Computed values

[DFT (LDA)] K2WO4 (C2/m): calculated smallest direct gap = 4.85 eV
[MS2] Ni2SiO4 spinel: volume per atom = 9.3 Å^3/atom [expt.: volume = 9.30 Å³/atom (296 K, diffraction)]
[DFT-HSE06] Gd2Ba3P4S16 (Pbcn, No. 60), single point on the r2SCAN geometry: calculated smallest direct gap = 3.44 eV
[HSE06 with spin-orbit coupling] rock-salt CaSe (Fm-3m, No. 225), r2SCAN+rVV10 optimized structure: calculated bandgap = 2.82 eV [expt.: band gap = 3.85 eV (NaCl type, single crystal, 2 K, indirect, X conduction band to Γ valence band)]